Calculated properties

Task: estimate the PET-OMAD-S (machine-learned potential) result for niccolite (nickel monoarsenide).
Answer: V/N 14 Å^3/atom
As measured, it has a volume of 14.07 Å³/atom (diffraction).

Q: What does PET-OMat-S (machine-learned potential) give for tetragonal CrBaO2 (P4/mmm) (-3% biaxial strain in the (001) plane, other dimensions held)?
A: The strain energy is 27.83 meV per atom and the average in-plane stress (tensile positive) is -9.735 GPa.

Task: estimate the DFT (r2SCAN) result for orthorhombic SnCuNi2 (Amm2).
Answer: V/N 13 Å^3/atom
In experiments on SnCuNi2 (Fm-3m), the volume is 13.05 Å³/atom (diffraction).

Q: What does DFT (LDA) give for In2PSb (P-4m2)?
A: The K_0 is 56 GPa.

Q: What does PBE0 give for K2MgCrF6 (I4/mmm) (at 2.5 GPa)?
A: The highest spin magnetic moment among all atomic sites is 3.756 μB.

Q: What does DFT-PBE give for hexagonal MoHfN2 (P-6m2) (-2% uniaxial strain along [1-100])?
A: The a-axis lattice constant is 2.918 Å, the lattice parameter c is 5.844 Å, the calculated density is 11.51 g cm⁻³, the average nearest-neighbor distance is 2.192 Å, the d_min(N–first shell) is 2.156 Å and the maximum distance from N to its first-shell neighbors is 2.318 Å.

Task: estimate the DFT-PBEsol result for FeMo2 (P-3m1) (P-3m1 order with 42% unlike pairs).
Answer: N(E) within ~0.4 eV of E_F 0.900 states/eV per atom, spin polarization near the Fermi level 9.78 %, highest spin magnetic moment among all atomic sites 2.092 μB and E − E(P-3m1 order, 50% unlike pairs) -8.189 meV per atom

Task: estimate the revTPSS result for CaSnPbCl6 (P312).
Answer: harmonic average of the effective mass of holes over crystal directions 0.870 m_0

Task: estimate the vdW-DF-C09 result for triclinic Ag2H6SeSO10 (P1) (remark: doubtful: it includes the strain energy of another functional's geometry).
Answer: formation energy from the elements -0.9 eV per atom

Task: estimate the DFT-PBEsol result for VCoSi (Pnma).
Answer: formation energy from the elements -0.7 eV per atom

Task: estimate the DFT-PBEsol result for a two-dimensional structure of Nb2TaS6 (on the lattice of TaNb2Se6).
Answer: vacuum work function 5.5 eV

Q: What does DFT (LDA) give for trigonal ordered Sn0.5Ge0.5 (P3m1) (-2% biaxial strain in the (0001) plane)?
A: The V/N is 27 Å^3/atom.